{"formula": "lutetium tantalum oxide (Lu3TaO7)", "sg": "C2221, #20", "xc": "HSE", "average volume per atom [A^3/atom]": 12.8}
{"formula": "beryllium zinc sulfide (BeZn3S4)", "sg": "R3m, #160", "case": "ε_[1-100] = +1.6%, uniaxial", "xc": "PET-OMat-S (machine-learned potential)", "average volume per atom [A^3/atom]": 18.9}
{"formula": "Ca2PtB", "sg": "R3m", "xc": "rSCAN", "average volume per atom [A^3/atom]": 23.6}
{"formula": "ordered RuAl0.75In2.25", "sg": "P1, #1", "case": "-1.2% equibiaxial strain in (001)", "xc": "SevenNet-l3i5 (machine-learned potential)", "average volume per atom [A^3/atom]": 21.3}
{"formula": "platinum telluride (Pt2Te)", "sg": "P63/mmc, #194", "case": "ε_[1-100] = +1.5%, uniaxial", "xc": "HSE", "average volume per atom [A^3/atom]": 19.3}
{"formula": "ordered Sr2Mg0.5Cd0.5PAs", "sg": "Pm, #6", "xc": "SevenNet-l3i5 (machine-learned potential)", "average volume per atom [A^3/atom]": 28.7}
{"formula": "SnGe3S8", "sg": "C2/m", "xc": "r²SCAN+D3(BJ)-ATM+SOC", "average volume per atom [A^3/atom]": 20.8}
{"formula": "Ba3La4O9", "sg": "R-3", "xc": "MACE-MPA-0 (machine-learned potential)", "average volume per atom [A^3/atom]": 20.2}
{"formula": "intermetallic TaAu3", "sg": "P-6m2, #187", "xc": "GGA-PBEsol", "average volume per atom [A^3/atom]": 17.2}
{"formula": "ordered Ge0.5Si2.5C", "sg": "Amm2, #38", "case": "under 1.5 GPa", "xc": "LDA", "average volume per atom [A^3/atom]": 14.7}
{"formula": "calcium lanthanum niobium oxide (Ca2LaNbO6)", "sg": "C2/m, #12", "xc": "GGA-PBEsol", "average volume per atom [A^3/atom]": 14.0}
{"formula": "intermetallic Al5Zn", "sg": "P-6m2, #187", "xc": "HSE", "average volume per atom [A^3/atom]": 16.3}
{"formula": "barium aluminum oxide (Ba3AlO5)", "sg": "I4/mcm, #140", "xc": "GGA-PBEsol", "average volume per atom [A^3/atom]": 16.4}
{"formula": "Pb5C4Ge", "sg": "I-4m2, #119", "case": "+0.5% equibiaxial strain in (001)", "xc": "GGA-PBEsol", "average volume per atom [A^3/atom]": 20.9}
{"formula": "ordered K0.5Na0.5AgC2N2", "sg": "P2/m, #10", "case": "under 2 GPa", "xc": "HSE", "average volume per atom [A^3/atom]": 18.2}
{"formula": "BaCu2P2", "sg": "I4/mmm", "xc": "MS1", "average volume per atom [A^3/atom]": 19.2}
{"formula": "ZrZnAl2", "sg": "P4/mmm", "xc": "optPBE-vdW", "average volume per atom [A^3/atom]": 17.2}
{"formula": "CaFe2SiP", "sg": "I4mm, #107", "xc": "GGA-PBEsol", "average volume per atom [A^3/atom]": 14.2}
{"formula": "scheelite lanthanum niobate", "case": "-0.8% equibiaxial strain in (001)", "measured": "unstrained LaNbO4 (C2/c): volume 13.85 Å³/atom (diffraction)", "xc": "HSE", "average volume per atom [A^3/atom]": 14.0}
{"formula": "ordered Mg0.25Zn0.75Se0.5Te0.5", "sg": "P3m1, #156", "case": "-2.4% equibiaxial strain in (0001)", "xc": "r²SCAN", "average volume per atom [A^3/atom]": 25.8}
{"formula": "CrB", "sg": "Cmcm", "measured": "volume 8.50 Å³/atom (diffraction)", "xc": "SCAN", "average volume per atom [A^3/atom]": 8.2}
{"formula": "tin lead silicide (Sn2Pb9Si)", "sg": "P3m1, #156", "xc": "PET-MAD-S 1.6 (machine-learned potential)", "average volume per atom [A^3/atom]": 38.4}
{"formula": "SrB2HfO6", "sg": "R-3c", "xc": "GGA-PBEsol", "average volume per atom [A^3/atom]": 12.1}
{"formula": "potassium rubidium scandium selenide (K2RbSc3Se6)", "sg": "Cm, #8", "xc": "r²SCAN", "average volume per atom [A^3/atom]": 26.8}